{"compound": "HgTe", "space_group": "F-43m", "method": "PBEsol", "volume [Å³ per atom]": 34.5, "measured": "volume 33.70 Å³/atom (diffraction)"}
{"compound": "TiNiSi2", "space_group": "Pmmn", "method": "PBEsol", "volume [Å³ per atom]": 13.0}
{"compound": "AlGa3P4", "space_group": "P-43m", "method": "PBEsol", "volume [Å³ per atom]": 20.2}
{"compound": "Pd4AgCuIn2", "space_group": "Pm", "method": "PBEsol", "volume [Å³ per atom]": 15.6}
{"compound": "Si4GeC3", "space_group": "P3m1", "method": "PBE", "volume [Å³ per atom]": 13.6}
{"compound": "KHg2", "space_group": "Imma", "method": "SevenNet-0 (machine-learned potential)", "volume [Å³ per atom]": 34.4, "measured": "volume 30.55 Å³/atom (diffraction)"}
{"compound": "Y3TiO6", "space_group": "R3", "method": "PBE", "volume [Å³ per atom]": 13.5}
{"compound": "ZrSnO4", "space_group": "I4_1/amd", "method": "PBE", "volume [Å³ per atom]": 13.5}
{"compound": "CuAgCl2", "space_group": "P-4m2", "method": "PET-OMAD-S (machine-learned potential)", "volume [Å³ per atom]": 21.5}
{"compound": "Hf3Ru3BiP2", "space_group": "P-6", "method": "PET-OMat-S (machine-learned potential)", "volume [Å³ per atom]": 16.9}
{"compound": "ordered Mg3Sb0.5As1.5", "space_group": "Cm", "method": "PET-MAD-S 1.6 (machine-learned potential)", "volume [Å³ per atom]": 22.6}
{"compound": "ordered InTe0.5Se0.5", "space_group": "Cm", "method": "PET-OMat-S+D3(BJ) (machine-learned potential)", "volume [Å³ per atom]": 32.3}
{"compound": "Al3GaSb4", "space_group": "P-43m", "method": "PBE", "volume [Å³ per atom]": 30.2}
{"compound": "InScNBi", "space_group": "P3m1", "method": "PBE", "volume [Å³ per atom]": 22.8}
{"compound": "SnSiO4", "space_group": "Cmmm", "method": "PBEsol", "volume [Å³ per atom]": 9.9}
{"compound": "ordered Cs0.2K0.8", "space_group": "C2/m", "method": "PET-MAD-S 1.6 (machine-learned potential)", "volume [Å³ per atom]": 81.9}
{"compound": "SrCaC2O6", "space_group": "R-3", "method": "LDA", "volume [Å³ per atom]": 12.5, "measured": "SrCaC2O6 (Pmc21): volume 12.24 Å³/atom (diffraction)"}
{"compound": "ordered CdTe0.25Se0.75", "space_group": "P-43m", "method": "PET-MAD-S 1.6 (machine-learned potential)", "volume [Å³ per atom]": 30.4}
{"compound": "ordered In0.8Ga0.2P", "space_group": "Imm2", "method": "PBEsol", "volume [Å³ per atom]": 24.3}
{"compound": "LuLaTe6", "space_group": "Amm2", "method": "PBE+D3(BJ)", "volume [Å³ per atom]": 29.6}
{"compound": "MgZnCd4O6", "space_group": "Cm", "method": "SevenNet-0 (machine-learned potential)", "volume [Å³ per atom]": 15.3}
{"compound": "AgCrSeTe", "space_group": "R3m", "method": "LDA", "volume [Å³ per atom]": 21.4}
{"compound": "BAlAsSb", "space_group": "R3m", "method": "MACE-MPA-0 (machine-learned potential)", "volume [Å³ per atom]": 21.0}
{"compound": "AuGaGeTe3Se", "space_group": "P1", "method": "PBE", "volume [Å³ per atom]": 30.5}